compound & symmetry & system & theory & remark & result & measured \\
\hline
cubic Cu$_2$LiSi & Fm$\bar{3}$m, #225 & substitutional cadmium impurity at the copper site, 1/16 substitution & MACE-MPA-0 (machine-learned potential) & - & substitutional energy 1.00 eV & - \\
orthorhombic Ta$_2$O$_5$ & Pbam, #55 & neutral oxygen monovacancy (site 1 of 3), 28-atom supercell & r2SCAN & - & mean radial displacement of the defect's first coordination shell (positive outward) -0.011 Å; largest host-atom relaxation distance 0.218 Å & - \\
orthorhombic PdIrSi$_2$ & Pmc2$_1$, #26 & - & PBEsol & - & Debye temperature Θ$_D$ from the average sound velocity 404.5 K & - \\
cubic InNaFr$_2$F$_6$ & Fm$\bar{3}$m, #225 & (110) face, slab thickness = 9.5 Å & HSE06 & - & computed E$_g$ 6.77 eV & - \\
MnZnGa2 & P4/mmm & - & PBEsol & - & unit-cell edge length a 3.861 Å; unit-cell edge length c 3.724 Å & - \\
monoclinic CdAuKS$_2$ & P2/c, #13 & (010) face, slab thickness = 5.3 Å & HSE06 & - & IP 5.38 eV & - \\
TaRh2 & P63/mmc & neutral Rh vacancy (11-fold site), 36-atom cell, Rh-rich & MACE-MPA-0 (machine-learned potential) & - & energy of formation 1.44 eV & - \\
V5O12 & P1 & - & r2SCAN & - & unit-cell edge length a 4.874 Å; unit-cell edge length b 5.241 Å; unit-cell edge length c 7.337 Å & - \\
tetragonal NiNbGe & I4/mmm, #139 & (001) face, slab thickness = 19.3 Å & PBEsol & - & specific surface energy 2.16 J/m^2 & - \\
cubic SnCuAg & F$\bar{4}$3m, #216 & substitutional lead impurity at the silver site, 1/8 substitution & r2SCAN & - & substitutional energy 0.14 eV & - \\
tetragonal CoSc$_2$Si$_2$ & P4/mbm, #127 & (100) face, slab thickness = 15.2 Å & HSE06 & - & computed E$_g$ 0.00 eV & - \\
Nb13Pd3 & Amm2 & Mo substituting for Nb (site 5 of 7), 1 in 26 & PBEsol & - & density of electronic states g(E) within roughly 0.4 eV on either side of the Fermi level 0.885 states/eV per atom & - \\
trigonal InCr$_2$Cl$_6$ & P$\bar{3}$1m, #162 & (11$\bar{2}$0) face, slab thickness = 9.3 Å & LDA & - & largest local magnetic moment (spin contribution) 3.452 μB & - \\
LaScNi2Si2 & P-3m1 & - & HSE06 & - & density of electronic states g(E) within roughly 0.2 eV on either side of the Fermi level 0.311 states/eV per atom & - \\
Ba2MgAu & R3m & - & PET-OMat-S (machine-learned potential) & - & E$_f$ -0.41 eV per atom & - \\
trigonal Zn$_3$HgCd$_2$S$_6$ & P3m1, #156 & substitutional antimony impurity at the sulfur site (next to 1 Hg and 3 Zn), 1/18 substitution & r²SCAN+D3(BJ)-ATM & doubtful: it includes the strain energy of another functional's geometry & substitutional energy 2.71 eV & - \\
rhombohedral K$_4$Sb$_2$Zn (10$\bar{1}$0) & R$\bar{3}$m & 5.1 Å thick & r²SCAN+D3(BJ) & - & specific surface energy 0.34 J/m^2 & - \\
BiGaTeO6 & P312 & Ge substituting for Ga, 1 in 6 & HSE06 & - & computed largest E$_g$ near the Fermi energy 3.316 eV; computed HOMO-LUMO gap 0.000 eV & undoped BiGaTeO6 (P312): band gap 3.49 eV (298 K, UV-vis diffuse reflectance) \\
monoclinic HgO & C2/c, #15 & - & PBEsol+D3 & - & m$_e$* 0.86 m_e & - \\
CdZn4S2Te3 & R3m & - & PBEsol & - & orientationally averaged effective hole mass (harmonic average) 0.202 m_e; arithmetic mean of the Voigt and Reuss shear moduli 23.45 GPa; VRH-averaged elastic modulus E 61.69 GPa; C11 92.00 GPa; C12 38.83 GPa & - \\
Ti2PtPd & Cmmm & neutral Ti vacancy, 32-atom cell, from the pure elements & r2SCAN & - & energy of formation 1.81 eV & - \\
RuCoAl & F-43m & neutral Al-on-Ru antisite, 24-atom cell, from the pure elements & PBEsol & - & energy of formation 0.21 eV & - \\
rhombohedral TaCr$_3$Cu$_2$S$_8$ & R$\bar{3}$m, #166 & - & r2SCAN & not the ground state & unit-cell edge length a 7.086 Å; unit-cell edge length c 16.98 Å & - \\
InAl3Sb4 & I-42m & neutral Li interstitial, 32-atom cell, from the pure elements & r²SCAN+SOC & doubtful: it includes the strain energy of another functional's geometry & energy of formation 0.36 eV & - \\